DFT results

crystal & symmetry & system & functional & result & experimental value \\
\hline
Ga$_{2}$NbTi & #47 & (110) face, film thickness 6.8 Å & PW91 & computed energy gap 0.00 eV & - \\
tetragonal scheelite VBiO$_{4}$ & #88 & (001) face, film thickness 8.7 Å & GGA-PBEsol & E$_{vac}$ − E$_{VBM}$ 7.15 eV & - \\
AlIn$_{4}$As$_{2}$P$_{2}$Sb & #5 & - & PET-OMAD-S (machine-learned potential) & formation energy from the elements -0.21 eV atom⁻¹ & - \\
ScSbTe3 & - & sheet & GGA-PBEsol & computed max. energy gap near E$_{F}$ 0.373 eV; computed HOMO-LUMO energy gap ΔE$_{HL}$ 0.373 eV & - \\
Cs$_{2}$O & #166 & (11$\bar{2}$0) face, film thickness 4.2 Å & HSE06@PBE & computed direct band gap 1.950 eV & bulk Cs2O (R-3m): smallest direct gap 2.2 eV (powder, 4.2 K, optical absorption) \\
rock-salt BiLu & - & (001) face, film thickness 12.3 Å & optB86b-vdW & computed energy gap 0.00 eV & bulk BiLu (Fm-3m): band gap 0 eV (metallic, no gap) \\
Pt$_{3}$Se$_{4}$Te$_{2}$ & #12 & (010) face, film thickness 7.7 Å & GGA-PBE & average nearest-neighbor distance ⟨d$_{NN}$⟩ 2.508 Å; slab thickness between the outermost nuclei 6.200 Å; shortest interatomic distance 2.404 Å & - \\
Ni & Fm-3m & - & vdW-DF-cx & D(E) averaged from about 0.2 eV below to about 0.2 eV above E$_{F}$ 1.743 states/eV per atom; mean carrier speed at the Fermi energy 2.717 10⁵ m/s; spin polarization near the Fermi level -80.04 %; largest local spin magnetic moment μ$_{spin}$ 0.621 μB & ordered moment 0.6 μB (fcc, for Ni, 0 K, neutron diffraction) \\